- tetragonal FeGa₂S₄ (space group No. 111), in the unit cell of FeGa₂Se₄: HSE06 calculated band-gap energy 2.11 eV
- tetragonal Ir₂CoAl₃ (space group No. 123): LDA calculated band-gap energy 0.00 eV
- tetragonal CaAgZnSi₂ (space group No. 119), +1.5% equibiaxial strain in (001): OFR2 calculated band-gap energy 0.00 eV
- Sc2In2AlN5 (space group R3m), on the lattice of Sc2Ga2AlN5: r2SCAN calculated band-gap energy 2.25 eV
- Ti2PtNiGe2 (space group R3m): HSE06 calculated band-gap energy 1.16 eV
- trigonal TiMoSi₂C₄ (space group No. 156), 8 GPa: PBEsol calculated band-gap energy 0.00 eV
- orthorhombic H₅NCl₂ (space group No. 44), 2 GPa: DD-r2SCANH calculated band-gap energy 9.25 eV
- trigonal NbTiMo₄ (space group No. 156): HSE06 calculated band-gap energy 0.00 eV
- cubic Sr₂AlNbO₆ (space group No. 225): M08-HX calculated band-gap energy 7.65 eV
- orthorhombic ordered Al₀.₄Ga₀.₆N (space group No. 44): HSE06 calculated band-gap energy 3.90 eV [experiment: Al0.4Ga0.6N (alloy, wurtzite, P63mc): band gap = 4.22 eV (film, 295 K, optical transmission)]
- tetragonal LaRu₂Al₂ (space group No. 139), in the unit cell of LaRu₂Ga₂: rMS-RPBEl calculated band-gap energy 0.00 eV
- PtNiGe2Si2 (space group R-3m): optPBE-vdW calculated band-gap energy 0.00 eV
- monoclinic K₄InI₃Br₂ (space group No. 12), +1% uniaxial deformation along [010]: HSE06 calculated band-gap energy 3.41 eV
- trigonal InGaPAs (space group No. 156): HSE06 calculated band-gap energy 1.10 eV
- tetragonal Mg₂YSi₂ (space group No. 123), +0.8% equibiaxial strain in (001): HSE06 calculated band-gap energy 0.00 eV
- Ga4SbAsBi2 (space group I-4): HSE06 calculated band-gap energy 0.00 eV
- trigonal Li₃YSc₂S₃Te₃ (space group No. 157): r2SCAN calculated band-gap energy 1.54 eV
- rhombohedral CaAgSeCl (space group No. 166): HSE06+D3 calculated band-gap energy 2.63 eV
- tetragonal YScGa₂N₄ (space group No. 99): HSE06 calculated band-gap energy 1.52 eV
- TiNbWAl (space group P4mm), at 7.5 GPa: HISS+SOC calculated band-gap energy 0.00 eV
- monoclinic Cu₅Sn (space group No. 12): HSE06 calculated band-gap energy 0.00 eV [experiment: Cu5Sn (phase not stated): band gap = 0 eV (metallic, no gap)]
- tetragonal RbMgBi (space group No. 129): B1WC calculated band-gap energy 1.13 eV
- beta-Ge₃N₄ (space group No. 176), (101̄0)-plane biaxial strain: -3%, cell clamped out of plane: AM05 calculated band-gap energy 2.85 eV
- trigonal ordered Cd₀.₈₇₅Zn₀.₁₂₅Se (space group No. 156): HSE06 calculated band-gap energy 1.57 eV